α-quartz SiO₂, +3% [1-100] uniaxial strain by CHGNet 0.3.0+D3(BJ) (machine-learned potential) → atomic volume 12.9 Å3/atom; vs experiment: unstrained SiO2 (P3121): volume 12.58 Å³/atom (diffraction)
double perovskite Ba₂LiReO₆ in Fm-3m by SevenNet-0 (machine-learned potential) → atomic volume 13.9 Å3/atom
trigonal LaLuO₃ in P3m1, -2% (0001) biaxial strain by WC → atomic volume 14.1 Å3/atom
orthorhombic H₂MnFeO₄ in Pmc2₁, -1.5% [010] uniaxial strain by PET-OMat-S (machine-learned potential) → atomic volume 8.8 Å3/atom
hexagonal LaCuPb in P6₃/mmc by DFT (PBE) → atomic volume 26.1 Å3/atom
tetragonal AlTaO₄ in P-4m2 by PET-OMat-S (machine-learned potential) → atomic volume 10.1 Å3/atom; vs experiment: AlTaO4 (C2/m): volume 11.73 Å³/atom (diffraction)
Fe9Co7 in Pm-3m by MEAM (force field) → atomic volume 11.7 Å3/atom
Cd2InSbO2 in I4/mmm, at 5 GPa by CHGNet 0.3.0 (machine-learned potential) → atomic volume 18.7 Å3/atom
tetragonal MnPtNi₆ in P4/mmm by DFT-LDA (remark: doubtful) → atomic volume 10.9 Å3/atom
monoclinic LaY₅O₉ in Cm, +0.8% (001) biaxial strain by PET-OMAD-S (machine-learned potential) → atomic volume 14.1 Å3/atom
trigonal ZnSiN₂ in P3m1, -1.6% [1-100] uniaxial strain by DFT (PBEsol) → atomic volume 10.4 Å3/atom
cubic Ti₂C in Fd-3m, +0.5% (001) biaxial strain by PET-OMat-S (machine-learned potential) → atomic volume 13.5 Å3/atom
MgSiO3 in Pbcn by SevenNet-0 (machine-learned potential) → atomic volume 11.2 Å3/atom; vs experiment: volume 10.76 Å³/atom (298 K, diffraction)
rutile GeO₂ in P4₂/mnm, -1.2% [001] uniaxial strain by PET-OMAD-S (machine-learned potential) → atomic volume 9.4 Å3/atom; vs experiment: unstrained GeO2 (P42/mnm): volume 9.21 Å³/atom (diffraction)
CoCuAl2 in P4/mmm, -1.5% uniaxial strain along [001] by MACE-MPA-0 (machine-learned potential) → atomic volume 12.2 Å3/atom
LuRuB in P-62m by DFT (PBEsol) → atomic volume 13.7 Å3/atom
triclinic LiHFePO₅ in P-1, ISPIN = 1 by DFT (PBE) → atomic volume 9.2 Å3/atom; vs experiment: LiHFePO5 (P-1): volume 9.72 Å³/atom (diffraction)
TiVC2 in R-3m by PET-OMAD-S (machine-learned potential) → atomic volume 9.2 Å3/atom
tetragonal Sr₂TiSnO₆ in P4/mmm by DFT (PBEsol) → atomic volume 12.6 Å3/atom
PtCd2Zn in P4/mmm, -1% uniaxial strain along [001] by SevenNet-l3i5 (machine-learned potential) → atomic volume 18.3 Å3/atom
orthorhombic CuAuBrI in Pmm2 by PBE+U → atomic volume 29.3 Å3/atom
rhombohedral Li₂Pd₃SO₈ in R-3m by DFT (PBE) → atomic volume 11.4 Å3/atom
PtAl5 in P4/mmm by DFT (PBE) → atomic volume 15.9 Å3/atom
tetragonal Sc₃Si₆N₁₁ in P4bm by DFT (PBEsol) → atomic volume 11.3 Å3/atom
tetragonal ZnHgSe₂ in P4/mmm, at 1.5 GPa by MACE-MPA-0 (machine-learned potential) → atomic volume 21.8 Å3/atom
VNbSiN in R3m, at 6 GPa by r2SCAN meta-GGA → atomic volume 12.2 Å3/atom
β-Si₃N₄ in P6₃/m by CHGNet 0.3.0 (machine-learned potential) → atomic volume 10.6 Å3/atom; vs experiment: volume 10.39 Å³/atom (150 K, diffraction)
monoclinic InGaAsSb in Cm by DFT (PBEsol) → atomic volume 28.4 Å3/atom
In5Al3N8 in C2/m by PET-OMat-S (machine-learned potential) → atomic volume 11.3 Å3/atom
BaCuTiO4 in I4mm by MACE-MPA-0 (machine-learned potential) → atomic volume 13.1 Å3/atom
orthorhombic GeSi₃O₈ in Cmmm, -3% (010) biaxial strain by DFT (PBE) → atomic volume 8.0 Å3/atom
monoclinic HgZn₅S₄Se₂ in Cm by Stillinger-Weber (force field) → atomic volume 21.7 Å3/atom